When orthorhombic ordered MgTe₀.₇₅Se₀.₂₅ (Pmm2, No. 25) is calculated with GGA-PBEsol, the total (electronic + ionic) dielectric constant is 7.9.
We ran GGA-PBEsol on tetragonal Mg₂CdZnTe₄ (P-4m2, No. 115) ((110)-plane biaxial strain: +2%) and found that its total (electronic + ionic) dielectric constant is 9.9.
We ran r²SCAN on rhombohedral NaLuS₂ (sodium lutetium sulfide) (R-3m, No. 166) ((0001)-plane biaxial strain: -1.5%) and found that its total (electronic + ionic) dielectric constant is 11.7.
When monoclinic SrCa₃Sn₂O₈ (Pm, No. 6) is calculated with r²SCAN+D3(BJ)-ATM, the total (electronic + ionic) dielectric constant is 11.4.
We ran r²SCAN on orthorhombic lanthanum orthotantalate ((010)-plane biaxial strain: -2.4%) and found that its total (electronic + ionic) dielectric constant is 42.3. As measured, unstrained LaTaO4 (monoclinic P21/c) has a static permittivity of 21.2 (ceramic, 300 K, infrared reflectivity fit).
We ran r²SCAN on BaSrCaF6 (Imm2) and found that its total (electronic + ionic) dielectric constant is 7.9.
We ran GGA-PBEsol on cubic LiTaOsGe (F-43m, No. 216) and found that its total (electronic + ionic) dielectric constant is 36.6.
When K2LiAlH6 (Fm-3m) (+0.8% biaxial strain in the (001) plane) is calculated with r²SCAN+D3(BJ)-ATM, the total (electronic + ionic) dielectric constant is 8.7.
When tetragonal LaYO₂Se (I4mm, No. 107) is calculated with r²SCAN+D3(BJ), the total (electronic + ionic) dielectric constant is 25.0.
We ran GGA-PBEsol on monoclinic K₂NaInI₄ (P2/m, No. 10) (+0.75% [010] uniaxial strain) and found that its total (electronic + ionic) dielectric constant is 8.9.
When In6WO12 (R-3) (-3% biaxial strain in the (0001) plane) is calculated with GGA-PBEsol, the total (electronic + ionic) dielectric constant is 33.1.
When orthorhombic Mg₂ZnCdPt₂O₈ (Imm2, No. 44) (-1% [010] uniaxial strain) is calculated with r²SCAN, the total (electronic + ionic) dielectric constant is 9.7.